When the neutral Ti vacancy (V_Ti) (site 2 of 2) in BST50 (BaSrTi2O6) in R3m (30 atoms per supercell) is calculated with PBE+U, the net magnetic moment of the simulation cell (spin only) is 4 μB and the maximum local spin moment is 0.919 μB. Experimentally, WS2 (R3m) has an ionisation energy of 5.74 eV (film, 1 layer). We ran r2SCAN+rVV10 on a sheet of WS2 in P63/mmc (2 layers) and found that its ionization potential is 5.54 eV. When HfTaO4 (101) in P4/mmm (t_film = 8.6 Å) is calculated with GGA-PBEsol, the surface energy per unit area is 1.08 J m-2. When Sc3In2GaN6 (010) in C2/m (t_film = 9.6 Å) is calculated with HSE, the calculated minimum direct band gap is 1.638 eV. We ran GGA-PBEsol on the (111) surface of pyrite-type PtSb2 in Pa-3 (3.7 Å film) (remark: doubtful: the cells may differ in a second way, such as a distortion that only some of them made, so their differences needn't come from the stated change) and found that its mean density of states in a window of roughly ±0.4 eV centred on EF is 0.352 states/eV per atom. As measured, GaSe (P-6m2) has a smallest direct gap of 2.02 eV (2H epsilon layered hexagonal, 300 K, optical absorption). We ran PBE+D3 on epsilon-gallium selenide and found that its calculated minimum direct band gap is 0.726 eV. When InGaAl2Sb4 in I-42m is calculated with GGA-PBE, the enthalpy of mixing ΔH_mix from the P-4m2 end members GaAlSb2 and InAlSb2 is -0.463 meV/atom, the hole eff. mass (directional harmonic avg.) is 0.064 m_e, the GH is 26.84 GPa, the polycrystalline Young's modulus (Hill) is 67.25 GPa, the maximum phonon frequency at Γ (simulation cell) is 313.1 cm^-1 and the Poisson's ratio νH in the Hill approximation is 0.253. When Hf3Zn2CoGa3 in P-6 is calculated with PET-OMat-S (machine-learned potential), the bulk modulus B is 114 GPa. Measurements on AlN (F-43m) find a band gap of 5.34 eV (zincblende). When zinc-blende aluminum nitride is calculated with r²SCAN, the calculated widest gap in the density of states around EF is 3.965 eV and the calculated highest occupied to lowest unoccupied eigenvalue gap is 3.965 eV. We ran GGA-PBE on the (11-20) surface of CdZn2Te3 in P3m1 (8.9 Å film) and found that its average nearest-neighbour interatomic distance is 2.667 angstrom, its slab thickness d between the centres of the outermost atoms is 7.578 angstrom and its minimum nearest-neighbour distance is 2.617 angstrom. When Al3GaO6 in Cm is calculated with MACE-MPA-0+D3(BJ) (machine-learned potential), the mean atomic volume is 9.7 Å³ per atom. When Si2CGe in R3m is calculated with GGA-PBE (remark: doubtful: it includes the strain energy of another functional's geometry), the heat of formation is 0.38 eV/atom. When rosiaite-type strontium metaantimonate is calculated with GGA-PBEsol, the heat of formation is -1.95 eV/atom. When the neutral La vacancy (V_La) in La2Pd5Au5 in P-3m1 (36-atom cell, μi = μi(pure element)) is calculated with PET-MAD-S 1.6 (machine-learned potential), the formation enthalpy is 4.52 eV. When KNbO3 (perovskite, Amm2) is measured, the static permittivity is 700 (298 K). We ran GGA-PBE on rhombohedral potassium niobate and found that its low-frequency dielectric constant is 27.7. When Sb substituting for Te in TiRuTe in F-43m (1 in 8) is calculated with GGA-PBE (remark: doubtful: it includes the strain energy of another functional's geometry), the energy of substitution is 0.38 eV.